Computed values

Compound & Space group & System & Method & Remark & Result & expt. \\
\hline
Ba & Fm-3m & - & GGA-PBEsol & - & density 3.911 g/cm³; mean distance to the nearest neighbour 4.353 Å; lattice constant a 6.156 Å; mean distance from the Ba site to its 12 nearest neighbours 4.353 Å & Ba (Im-3m): density 3.61 g/cm³ (293 K) \\
delta-H2Ti & Fm-3m & +1% equibiaxial strain in (001) & GGA-PBE & - & resistivity times mean free path, ρλ (in the basal plane) 12.36 10⁻¹⁶ Ω m²; resistivity times mean free path, ρλ (along c) 13.33 10⁻¹⁶ Ω m²; energy relative to the unstrained cell -0.742 meV/atom; mean in-plane stress, positive in tension -0.951 GPa & - \\
BeZnSe2 & R3m & +1% biaxial strain in the (0001) plane & r²SCAN & - & volume 20 Å³ per atom & - \\
T2-Al2C2Mg & P-3m1 & at 8 gigapascals & r²SCAN & - & hole mass (harmonic mean over directions) 0.604 m_e & - \\
Al2NP & P3m1 & - & GGA-PBEsol & - & elastic constant C44 48.89 GPa; Poisson's ratio (Hill average) 0.292; Vickers hardness (empirical estimate) 8.517 GPa; longitudinal speed of sound in a polycrystal 8.359 km/s; transverse speed of sound in a polycrystal 4.530 km/s; elastic Debye temperature 611.0 K & - \\
NaCl-type BaO & - & - & GW (G0W0 from PBE) & - & calculated band gap 3.1 eV & band gap 3.98 eV (NaCl structure, 2 K, direct, at X) \\
inverse perovskite BaF3Li & - & at 8 gigapascals & GGA-PBEsol & - & calculated smallest direct gap 6.706 eV & BaF3Li (Pm-3m) at ambient pressure: band gap 9.8 eV \\
half-Heusler MgNiSb & F-43m & - & LDA & - & density of states within about 0.2 eV of the Fermi level 0.454 states/eV per atom; mean Fermi velocity 7.050 10⁵ m/s & - \\
VNbCS & R3m & - & r²SCAN & - & volume 13 Å³ per atom & - \\
BGaP2 & P3m1 & +3% equibiaxial strain in (0001) & MS2 & - & volume 17 Å³ per atom & - \\
RhO2 & P42/mnm & - & GGA-PBEsol & - & resistivity at 300 K 10 μΩ cm & RhO2 (P42/mnm): resistivity 80 μΩ cm (film, 295 K) \\
rock-salt HfN & Fm-3m & at 3 gigapascals & GGA-PBEsol & - & elastic constant C44 127.9 GPa; Poisson's ratio (Hill average) 0.257; longitudinal speed of sound in a polycrystal 6.171 km/s; transverse speed of sound in a polycrystal 3.527 km/s; elastic Debye temperature 521.4 K & HfN (B1, Fm-3m) at ambient pressure: Debye temperature 421 K (calorimetric, computed per mole of metal atoms only, low-temperature specific heat); HfN (Fm-3m) at ambient pressure: C44 150 GPa (295 K, neutron scattering), Poisson's ratio 0.28 (sound velocity) \\
cubic AsB & - & +1.5% equibiaxial strain in (001) & GGA-PBEsol & - & volume 14 Å³ per atom & unstrained AsB (F-43m): volume 13.63 Å³/atom (diffraction) \\
C & Fd-3m & at 12 GPa & PET-OMat-S (machine-learned potential) & - & volume 6 Å³ per atom & C (Fd-3m) at ambient pressure: volume 5.67 Å³/atom (303 K, diffraction) \\
ScInN2 & P3m1 & - & PW91+SOC & - & mean electron effective mass 0.21 electron masses & - \\
ordered Mg0.5Zn0.5O & R-3m & ε_[1-100] = -1.6%, uniaxial & LDA & - & volume 9 Å³ per atom & - \\
AuGeLa & P63mc & +0.75% equibiaxial strain in (0001) & LDA & - & volume 23 Å³ per atom & unstrained AuGeLa (P63mc): volume 23.45 Å³/atom (diffraction) \\
Rb2PbCl6 & Fm-3m & - & r²SCAN & - & volume 30 Å³ per atom & volume 29.43 Å³/atom (diffraction) \\
AsB2N & P-4m2 & +1% equibiaxial strain in (100) & GFN1-xTB (tight binding) & - & energy relative to the unstrained cell 3.144 meV/atom; mean in-plane stress, positive in tension 5.169 GPa & - \\
BPS4 & I-4 & - & GGA-PBEsol & - & hole mass (harmonic mean over directions) 0.539 m_e; shear modulus (Hill average) 28.37 GPa; Young's modulus (Hill average) 68.57 GPa; elastic constant C11 78.54 GPa; elastic constant C12 -2.61 GPa & - \\
AuCu3-type LaPd3 & - & - & PET-OMAD-S (machine-learned potential) & - & lowest optical phonon at the zone centre (negative if imaginary) 99.83 cm⁻¹ & - \\
IK & Fm-3m & - & r2SCAN+D3(BJ) & - & calculated smallest direct gap 4.661 eV & band gap 6.3 eV (direct) \\
D022 Al3V & - & - & LDA & doubtful & density of states within about 0.2 eV of the Fermi level 0.213 states/eV per atom & - \\
magnesite (CMgO3) & - & - & GGA-PBEsol & - & elastic constant C44 56.17 GPa; highest zone-centre vibration of the computed cell 1448 cm⁻¹; Poisson's ratio (Hill average) 0.253; longitudinal speed of sound in a polycrystal 8.215 km/s; transverse speed of sound in a polycrystal 4.724 km/s; elastic Debye temperature 743.2 K & C44 54.8 GPa (ultrasonic), Poisson's ratio 0.25, longitudinal speed of sound 8.2 km/s (magnesite), transverse speed of sound 4.75 km/s (magnesite), Debye temperature 746.8 K (single crystal, 298 K, from elastic constants, Hill average from single-crystal elastic constants, ultrasonic pulse) \\